MnBi2Te4, sheet, both in-plane lattice constants changed by +1.6% by GGA-PBEsol -> highest spin moment of any atom 4.069 Bohr magnetons, energy difference ΔE with respect to the unstrained lattice 2.966 meV/atom, mean in-plane stress (σ_xx + σ_yy)/2 (negative in compression) 1.461 N/m
Li2MgMn3O8 (R-3m) by HSEsol -> highest spin moment of any atom 3.039 Bohr magnetons; vs lab value: Li2MgMn3O8 (cation-ordered cubic spinel, P4332): ordered moment 3 μB (powder, for Mn, 1.8 K, SQUID magnetisation isotherm up to 7 T)
ilmenite-type nickel(II) titanate, (0001) biaxial strain, ε = -2.4% by GGA-PBE -> highest spin moment of any atom 1.517 Bohr magnetons, energy difference ΔE with respect to the unstrained lattice 14.48 meV/atom, average in-plane stress (σ_xx + σ_yy)/2 (tensile > 0) -9.240 GPa; vs lab value: unstrained NiTiO3 (R-3): ordered moment 2.25 μB (for Ni)
iron orthoniobate (Cmcm) by GGA-PBEsol -> highest spin moment of any atom 3.869 Bohr magnetons
NaV7O12 (R-3) by PBE+U -> highest spin moment of any atom 2.560 Bohr magnetons
KCrP2O7 (C2), in the KCrAs2O7 lattice by HSE -> highest spin moment of any atom 2.909 Bohr magnetons
VFe8Zn3O16 (P-4m2) by PBE+U -> highest spin moment of any atom 4.300 Bohr magnetons
Heusler FeCo2Si, (001) biaxial strain, ε = +1% by LAK -> highest spin moment of any atom 3.119 Bohr magnetons; vs lab value: unstrained FeCo2Si (L2_1 full Heusler, Fm-3m): ordered moment 2.6 μB (for Fe, 300 K, XMCD at L2)
Cu4CrMn3O8 (R-3m) by r²SCAN -> highest spin moment of any atom 3.960 Bohr magnetons
NiAs3O9 (Cc) by PBE+U -> highest spin moment of any atom 2.200 Bohr magnetons
Rb2V4O9 (P4_2/m) by r²SCAN -> highest spin moment of any atom 1.050 Bohr magnetons
Li2MnN2 (P-3m1), +1.5% uniaxial strain along [1-100] by r²SCAN -> highest spin moment of any atom 2.695 Bohr magnetons, energy difference ΔE with respect to the unstrained lattice 1.851 meV/atom, σ (uniaxial, tension positive) 4.740 GPa